Calculated properties

DFT (PBEsol) run on monoclinic BaSrCuO3 in C2/c, #15 (remark: doubtful: it relaxed to a cell whose proportions differ from the given one's by over 8%) finished: mean atomic volume = 15.5 Å³ per atom
r2SCAN meta-GGA run on tetragonal ordered Ba0.75Sr0.25RhCoSn2 in I4mm, #107 finished: mean atomic volume = 22.0 Å³ per atom
r2SCAN meta-GGA run on orthorhombic BaSrZnP2 in Cmc21, #36 finished: mean atomic volume = 27.0 Å³ per atom
MACE-MPA-0 (machine-learned potential) run on normal spinel magnesium orthostannate finished: mean atomic volume = 11.6 Å³ per atom
PET-OMAD-S (machine-learned potential) run on rhombohedral ordered Mg0.25Hg0.75Se0.25Te0.75 in R3m, #160 finished: mean atomic volume = 32.8 Å³ per atom
HSE06 hybrid DFT run on tetragonal Tl2NiBr4 in P4/mmm, #123 finished: mean atomic volume = 35.6 Å³ per atom
SG4 run on tetragonal Cu2ZnZrSe4 in I-42m, #121 finished: mean atomic volume = 22.5 Å³ per atom
DFT (PBEsol) run on HgZnSSe in R3m finished: mean atomic volume = 23.8 Å³ per atom
HSE06 hybrid DFT run on MnP-type MoAs in Pnma finished: mean atomic volume = 15.9 Å³ per atom
r2SCAN meta-GGA run on monoclinic HfZrCoSi2 in C2/m, #12 finished: mean atomic volume = 15.6 Å³ per atom
DFT (PBEsol) run on tetragonal Ca2MgZnN in P4/mmm, #123 finished: mean atomic volume = 20.0 Å³ per atom
DFT (PBEsol) run on monoclinic Mn3ReO6 in P21/c, #14 (remark: not the ground state; doubtful) finished: mean atomic volume = 9.9 Å³ per atom
PBEsol+D3(BJ) run on tetragonal ordered AgCl0.5I0.25Br0.25 in I-4, #82 (remark: doubtful: it relaxed to a cell whose proportions differ from the given one's by over 8%) finished: mean atomic volume = 27.6 Å³ per atom
DFT (PBEsol) run on LiRuO2 in Pnnm finished: mean atomic volume = 8.6 Å³ per atom
DFT (PBEsol) run on tetragonal Cu5Zn4In in P4/mmm, #123 finished: mean atomic volume = 13.1 Å³ per atom
PET-MAD-S 1.6 (machine-learned potential) run on trigonal Al2BP2As in P3m1, #156 finished: mean atomic volume = 18.3 Å³ per atom
MACE-MPA-0+D3(BJ) (machine-learned potential) run on trigonal Rb2NaMnH6 in P-3m1, #164 finished: mean atomic volume = 16.3 Å³ per atom
MACE-MPA-0 (machine-learned potential) run on hexagonal thallium(I) orthophosphate (Tl3PO4) in P63, #173 finished: mean atomic volume = 22.4 Å³ per atom
SevenNet-l3i5 (machine-learned potential) run on Ca2RhF8 in C2/m finished: mean atomic volume = 14.2 Å³ per atom
HSE06 hybrid DFT run on Al5As4P in I-4 finished: mean atomic volume = 22.3 Å³ per atom
DFT (PBEsol) run on tetragonal ordered Ba0.5Sr0.5O in P4/mmm, #123 finished: mean atomic volume = 18.9 Å³ per atom
WC run on hexagonal sodium peroxide (NaO) in P-6m2, #187 finished: mean atomic volume = 12.8 Å³ per atom; vs measured: NaO (P-62m): volume = 12.48 Å³/atom (diffraction)
EAM (force field) run on tetragonal MoPt2Ag in P4/mmm, #123 finished: mean atomic volume = 15.7 Å³ per atom
SOGGA11 run on orthorhombic SrAl2Ge2 in Fmmm, #69 finished: mean atomic volume = 23.8 Å³ per atom